Cs3W2Cl9 (P63/mmc): theory against experiment

Volume
- lab: 28.83 Å³/atom (diffraction)
- calculated, r²SCAN+U+rVV10: 29.01 Å³/atom